| Formula | Space group | System | Method | Remark | Result | measured |
|---|---|---|---|---|---|---|
| tungsten phosphide (WP) | P-6m2 | (11-20) surface, 9.6 Å film | PBEsol | - | mean density of states in a window of roughly ±0.2 eV centred on E_F 0.723 states/eV per atom | - |
| Al2Ni2CoTi | Amm2 | - | r2SCAN | - | mean density of states in a window of roughly ±0.2 eV centred on E_F 0.595 states/eV per atom | - |
| PtRu (11-20) | P-6m2 | 8.2 Å film | vdW-DF-cx | - | mean density of states in a window of roughly ±0.2 eV centred on E_F 1.448 states/eV per atom | - |
| zinc blende gallium bismuthide | F-43m | - | PBE+D4 | - | mean density of states in a window of roughly ±0.2 eV centred on E_F 0.101 states/eV per atom | - |
| TaS2 | R-3m | - | r²SCAN+rVV10 | - | mean density of states in a window of roughly ±0.2 eV centred on E_F 0.451 states/eV per atom; average Fermi velocity 5.735 10⁵ m/s | - |
| trichromium silicide (Cr3Si) | Fm-3m | - | PBEsol | - | mean density of states in a window of roughly ±0.2 eV centred on E_F 0.844 states/eV per atom; average Fermi velocity 2.963 10⁵ m/s; spin polarisation of the electronic states near the Fermi level -2.30 %; largest local spin magnetic moment μ_spin 0.631 Bohr magnetons | - |
| PbCdTe2 | R-3m | - | PBE | doubtful | mean density of states in a window of roughly ±0.2 eV centred on E_F 0.090 states/eV per atom | - |
| W2Ti (100) | C2/m | 7.8 Å film | LDA | - | mean density of states in a window of roughly ±0.2 eV centred on E_F 1.183 states/eV per atom | - |
| Pd | Fm-3m | - | PBEsol | - | mean density of states in a window of roughly ±0.2 eV centred on E_F 2.269 states/eV per atom; average Fermi velocity 2.767 10⁵ m/s | - |
| FeB | Pnma | - | optB88-vdW | - | mean density of states in a window of roughly ±0.2 eV centred on E_F 0.781 states/eV per atom; spin polarisation of the electronic states near the Fermi level -75.70 %; largest local spin magnetic moment μ_spin 1.144 Bohr magnetons | ordered moment 1.1 μB (for Fe, 4 K, magnetisation) |
| D022 Ga3Nb (100) | - | 3.8 Å film | PBE | - | mean density of states in a window of roughly ±0.2 eV centred on E_F 0.841 states/eV per atom | - |
| NiCo4Fe5 (110) | P4/mmm | 5.9 Å film | r2SCAN | doubtful | mean density of states in a window of roughly ±0.2 eV centred on E_F 0.474 states/eV per atom; spin polarisation of the electronic states near the Fermi level -52.92 % | - |
| Hf3S2Se2Te2 | C2/m | two-dimensional crystal, 1 layer | rev-vdW-DF2 | doubtful | mean density of states in a window of roughly ±0.2 eV centred on E_F 0.148 states/eV per atom | - |
| MoNi | - | (001) film, about 11 Å thick ({001} on the underlying tetragonal axes), with Nb for the outermost Mo | PBE | - | mean density of states in a window of roughly ±0.2 eV centred on E_F 1.196 states/eV per atom; spin polarisation of the electronic states near the Fermi level 0.44 %; largest local spin magnetic moment μ_spin 0.027 Bohr magnetons | - |
| LuNbSe6 | Pm | - | vdW-DF-C09 | - | mean density of states in a window of roughly ±0.2 eV centred on E_F 0.255 states/eV per atom | - |
| alpha-bismuth (11-20) | - | 13.7 Å film | PW91 | - | mean density of states in a window of roughly ±0.2 eV centred on E_F 0.311 states/eV per atom | - |
| MoTiN (100) | I-4m2 | 4.2 Å film | PBE | - | mean density of states in a window of roughly ±0.2 eV centred on E_F 0.695 states/eV per atom | - |
| cupric oxide (CuO) | - | (101) slab, about 8 Å thick, with Se for the outermost O | AM05 | - | mean density of states in a window of roughly ±0.2 eV centred on E_F 0.503 states/eV per atom; spin polarisation of the electronic states near the Fermi level 3.89 %; largest local spin magnetic moment μ_spin 0.219 Bohr magnetons | - |
| Hf2Ti2NbN5 | Imm2 | - | PBEsol | - | mean density of states in a window of roughly ±0.2 eV centred on E_F 0.422 states/eV per atom | - |
| Ag3Au (0001) | P63/mmc | 7.1 Å film | LDA | doubtful | mean density of states in a window of roughly ±0.2 eV centred on E_F 0.510 states/eV per atom | - |
| Al2AsN | Cm | - | PBEsol | - | mean density of states in a window of roughly ±0.2 eV centred on E_F 0.030 states/eV per atom | - |
| MoReS4 | Cm | sheet, 2 layers | r²SCAN+rVV10 | - | mean density of states in a window of roughly ±0.2 eV centred on E_F 0.445 states/eV per atom | - |
| FeC2N2S2 | C2/m | - | rev-vdW-DF2 | - | mean density of states in a window of roughly ±0.2 eV centred on E_F 0.455 states/eV per atom; spin polarisation of the electronic states near the Fermi level -86.42 %; largest local spin magnetic moment μ_spin 3.372 Bohr magnetons | ordered moment 4.95 μB (for Fe, 10 K, neutron powder diffraction) |
| YTaC2 | R-3m | (11-20) surface, 4.9 Å film | r2SCAN | - | mean density of states in a window of roughly ±0.2 eV centred on E_F 0.504 states/eV per atom | - |
| Au2Y3 | - | (100) slab, about 8 Å thick, with Cu for the outermost Au | PBE | - | mean density of states in a window of roughly ±0.2 eV centred on E_F 1.277 states/eV per atom | - |
| SnTiSSe3 | Pm | two-dimensional crystal, 3 layers | LDA | - | mean density of states in a window of roughly ±0.2 eV centred on E_F 0.236 states/eV per atom | - |
| 3C-silver (001) | - | 4.1 Å film | PBEsol | - | mean density of states in a window of roughly ±0.2 eV centred on E_F 0.330 states/eV per atom | - |
| Al4C2Si (11-20) | R-3m | 5.3 Å film | PBE | - | mean density of states in a window of roughly ±0.2 eV centred on E_F 0.098 states/eV per atom | - |
| Ag2Li3 | P4/mmm | - | r2SCAN | - | mean density of states in a window of roughly ±0.2 eV centred on E_F 0.300 states/eV per atom | - |
| ordered NiGe0.5Si0.5 (100) | Pmn21 | 6.7 Å film | PBEsol | - | mean density of states in a window of roughly ±0.2 eV centred on E_F 0.438 states/eV per atom | - |
| RhPtO4 | Cmmm | (010) surface, 6.4 Å film | WC | - | mean density of states in a window of roughly ±0.2 eV centred on E_F 0.660 states/eV per atom | - |
| Mo2WTa2 (010) | Fmmm | 4.6 Å film | PBEsol | - | mean density of states in a window of roughly ±0.2 eV centred on E_F 1.232 states/eV per atom | - |